1. trigonal Co2Ga2Ge (cobalt gallium germanide) [P-3m1, #164]: DFT (PBEsol) lowest optical-branch frequency at the BZ center (negative for an imaginary mode) 143.4 cm^-1
2. tetragonal InGa4As5 (indium gallium arsenide) [I-4m2, #119]: DFT (PBEsol) volume per atom 23.7 Å3/atom
3. tetragonal CuPN2 [I-42d, #122]: GAM static k value 11.5
4. tetragonal LaTaO4 (lanthanum tantalum oxide) [I41/a, #88], (001) biaxial strain, ε∥ = +3.6%, ε⊥ = 0: hybrid DFT (HSE06) (remark: without LO-TO splitting) highest phonon wavenumber at q = 0 (without LO–TO splitting) 820 cm^-1; vs experiment: unstrained LaTaO4 (P21/c): highest zone-centre phonon = 832 cm⁻¹ (polycrystal, 97.5% dense, infrared reflectivity fit)
5. hexagonal MgZnIn intermetallic [P-62m, #189], in the MgZnAl lattice: hybrid DFT (HSE06) density of states within about 0.2 eV of the Fermi energy 0.306 states/eV per atom
6. monoclinic Zn5S3Te2 [C2, #5]: hybrid DFT (HSE06) shortest Zn–X distance (X in the first shell) 2.364 Å, first-shell Zn bond distance (max.) 2.636 Å
7. L12 AgCu3 [Pm-3m, #221]: PET-OMAD-S (machine-learned potential) lowest optical-branch frequency at the BZ center (negative for an imaginary mode) 131.4 cm^-1
8. cubic inverse perovskite Sr3GeO: SevenNet-l3i5 (machine-learned potential) lowest optical-branch frequency at the BZ center (negative for an imaginary mode) 50.16 cm^-1